Ruddlesden-Popper Ba2SnO4 [I4/mmm], -1.6% biaxial strain in the (001) plane
functional: DD-RSH-CAM
calculated smallest direct gap: 6.207 eV

Ga2TeSe [P-6m2], [11-20] axis strained uniaxially by +2.4%
functional: DFT-r2SCAN
calculated smallest direct gap: 0.446 eV
experiment: GaTe0.5Se0.5 (alloy, monoclinic, C2/m): band gap 1.8 eV (nanostructure, photoluminescence)

BiLi2K [Pmmn]
functional: HSEsol
calculated smallest direct gap: 0.802 eV

wurtzite zinc(II) selenide, external pressure of 2 GPa
functional: PBE0
calculated smallest direct gap: 3.124 eV
experiment: ZnSe (wurtzite, P63mc) at ambient pressure: band gap 2.8 eV (300 K, direct)